* RuNb3O8 (space group Immm, no. 71): DFT (PBE) average DOS within approximately ±0.4 eV of the Fermi level 0.288 states/eV per atom
* Ga4TeSeS2, sheet: DFT-LDA (remark: doubtful) electron affinity (EA) 4.23 eV
* TiYO3 (space group P3m1, no. 156), under an applied pressure of 10 GPa: DFT (PBE) magnetization M 0.20 μB/atom; vs experiment: TiYO3 (orthorhombic GdFeO3-type perovskite, Pnma) at ambient pressure: saturation moment per atom 0.168 μB (single crystal, 5 K, SQUID magnetometry)
* Au3Sn (space group P-6m2, no. 187), under an applied pressure of 5 GPa: AM05 theoretical E_gap 0.00 eV
* Cd5S2Se2Te (space group I-4m2, no. 119): PET-OMAD-S+D3(BJ) (machine-learned potential) ΔEf -0.50 eV per atom
* PtLiSb3 (space group I4mm, no. 107), same cell size and shape as PtZnSb3: PBE+D3(BJ) (remark: doubtful) mean NN distance 2.795 Å
* Au2Cu (space group P-3m1): DFT (PBE) atomic volume 16.2 Å³/atom
* Sn3SSe5, sheet, +1% biaxial strain in its plane: r2SCAN meta-GGA mh* (harmonic average over directions) 0.406 m_0, strain-induced change in total energy 2.275 meV/atom, average in-plane stress (tensile positive) 0.839 N/m